Computed values

Q: What does rev-vdW-DF2 give for CdCl2-type NiCl$_2$ (R$\bar{3}$m) (biaxial ε$_∥$ = -2%, (0001) plane)?
A: The a is 3.380 Å, the c-axis length is 17.20 Å, the ρ$_{calc}$ is 3.795 g/cm^3, the average nearest-neighbour interatomic distance is 2.367 Å, the d$_{min}$(Ni–first shell) is 2.367 Å and the maximum first-shell bond length around nickel is 2.367 Å.
As measured, unstrained NiCl2 (R-3m) has a = 3.465, c = 17.304 Å (single crystal, single-crystal X-ray diffraction). As measured, unstrained NiCl2 (hexagonal, R-3m) has a density of 3.51 g/cm³.

Q: What does DFT (PBEsol) give for PtNiSi$_2$ (P4mm)?
A: The volume is 13 Å³ per atom.

Q: What does DFT (PBEsol) give for CaPbZr$_2$O$_6$ (Amm2)?
A: The a is 4.081 Å, the lattice parameter b is 8.090 Å, the c-axis length is 8.329 Å, the ρ$_{calc}$ is 6.349 g/cm^3 and the average nearest-neighbour interatomic distance is 2.111 Å.

Task: estimate the DFT-LDA result for BaSrTiSnO$_6$ (Pmmm) (remark: doubtful).
Answer: average electron effective mass 1.64 m_0

Task: estimate the DFT (PBE) result for a two-dimensional crystal of MnFeBr$_4$.
Answer: net spin moment 1.5 μ_B/atom

Q: What does PET-OMat-S (machine-learned potential) give for In$_3$AlAs$_3$Sb (R3m)?
A: The shear modulus (VRH average) is 24.12 GPa, the Young's modulus E in the Hill approximation is 61.75 GPa, the single-crystal elastic constant C11 is 80.47 GPa, the single-crystal elastic constant C12 is 29.85 GPa, the single-crystal elastic constant C13 is 26.46 GPa and the single-crystal elastic constant C33 is 95.01 GPa.

Q: What does DFT (PBE) give for TiN (+1.6% uniaxial strain parallel to [001])?
A: The calculated energy band gap is 0.0 eV.
Experiment gives unstrained TiN (rock-salt (B1), Fm-3m) a band gap of 0 eV (a metal, no gap).

Task: estimate the rev-vdW-DF2 result for MgCu2O3 (P4mm) (at 12 GPa).
Answer: volume 9 Å³ per atom
In experiments on MgCu2O3 (Pmmn) at ambient pressure, the volume is 9.94 Å³/atom (diffraction).

Q: What does CHGNet 0.3.0 (machine-learned potential) give for orthorhombic tridymite (SiO$_2$) (C222$_1$) (uniaxially strained by +4.5% along [010], zero transverse strain)?
A: The elastic strain energy is 6.154 meV atom⁻¹ and the uniaxial normal stress (compression negative) is 2.397 GPa.

Task: estimate the DFT (PBEsol) result for Si$_7$C (Amm2) (biaxial ε$_∥$ = -1.2%, (001) plane).
Answer: D(E) averaged from about 0.2 eV below to about 0.2 eV above E$_F$ 0.084 states/eV per atom

Task: estimate the r2SCAN meta-GGA result for Mn$_2$VCr$_3$O$_8$ (C2/m).
Answer: net spin moment 0.1 μ_B/atom

Q: What does r²SCAN+rVV10 give for Ge$_3$SiC$_2$ (P3m1) (at 2 GPa)?
A: The calculated energy band gap is 0.0 eV.